Calculated properties

Calculations on ordered K0.75Rb0.25Cl (space group Cmmm, #65) with SCAN+rVV10 (remark: doubtful: it includes the strain energy of another functional's geometry) yield an enthalpy of formation of -2.26 eV per atom. With r²SCAN-L, we obtain for Zn3BeSe4 (space group P-43m, #215) an enthalpy of formation of -0.80 eV per atom. Calculations on Zr2MgGe (space group P4/mmm, #123) with PET-MAD-S 1.6 (machine-learned potential) yield an enthalpy of formation of -0.36 eV per atom. With DFT (r2SCAN), we obtain for Sc3InBi2O4 (space group Amm2) an enthalpy of formation of -2.34 eV per atom. With DFT (r2SCAN), we obtain for ordered MgS0.8Se0.2 (space group I4/mmm, #139) an enthalpy of formation of -1.64 eV per atom. Calculations on HgMn4SeTe4 (space group I-4, #82) with DFT-PBEsol (remark: not the ground state) yield an enthalpy of formation of 0.03 eV per atom. Calculations on ZnMgPd4Ca4 (space group C2/m, #12) with SOGGA yield an enthalpy of formation of -0.58 eV per atom. Calculations on Al3B2P3Sb2 (space group R3m) with DFT-PBEsol yield an enthalpy of formation of -0.02 eV per atom. With DFT (r2SCAN), we obtain for Al6Ga4TaZr (space group I-42m, #121) an enthalpy of formation of -0.19 eV per atom. With AM05, we obtain for Rb2ZnCl4 (space group I4/mmm) an enthalpy of formation of -1.74 eV per atom. Calculations on WVN (space group P31m, #157) with hybrid DFT (HSE06) (remark: doubtful: it includes the strain energy of another functional's geometry) yield an enthalpy of formation of -0.57 eV per atom. With SOGGA, we obtain for BaSi2 (space group P63mc, #186) an enthalpy of formation of -0.37 eV per atom. Experimentally, BaSi2 (Pnma) has a formation enthalpy of -140 kJ/mol (powder, Knudsen effusion vapour pressures).